TaScO4 (#30) by DFT (r2SCAN) → K0 187 GPa
Cr4CN3 (#221), pressure: 7.5 GPa by DFT (r2SCAN) (remark: doubtful) → speed of sound (longitudinal, polycrystalline) 9.020 km/s, transverse elastic wave velocity in the polycrystal 5.220 km/s, Debye temperature from elastic constants 834.7 K
K2ClBr (#123) by revPBE → calculated bandgap 4.3 eV
GaIn3As4 (#160) by DFT-PBE → lattice constant a 4.303 angstrom, length of lattice vector c 42.18 angstrom, crystallographic density Dx 5.258 g cm⁻³, mean nearest-neighbour (NN) spacing 2.606 angstrom
VHI (P63/mmc), at 8 GPa by PET-OMat-S (machine-learned potential) → atomic volume 20 Å³ per atom
In3TeSeS (#8), (100) biaxial strain, ε = +2% by hybrid DFT (HSE06) (remark: doubtful: the step to a band edge, which was taken from another method's bands, may not hold here) → calculated minimum direct band gap 0.993 eV
SnAg8Se6 (#31), (001) biaxial strain, ε = +1.5% by DFT (r2SCAN) → calculated bandgap 0.3 eV [expt.: unstrained SnAg8Se6 (Pmn21): band gap 0.83 eV (optical absorption edge)]
CuAu-ordered InAlAs2 (#115), +1.6% axial strain in the [110] direction by PBEsol+D3 → direction-averaged hole mass mh (harmonic mean) 0.118 m_e, strain-induced change in total energy 1.138 meV atom⁻¹, σ_uniaxial (tensile > 0) 0.952 GPa
ZnCdMg6Se8 (#65), (100) biaxial strain, ε = +1% by HSE06@PBE → calculated bandgap 1.0 eV
rock-salt ScN (Fm-3m) by PET-MAD-S 1.6 (machine-learned potential) → formation enthalpy -2.2 eV per atom [expt.: formation enthalpy -285 kJ/mol (298 K)]
Ag (#225) by DFT (r2SCAN) → atomic volume 17 Å³ per atom [expt.: volume 17.05 Å³/atom (293 K, diffraction)]
Ni4PtCo2Fe (#115) by RPBE → atomic volume 12 Å³ per atom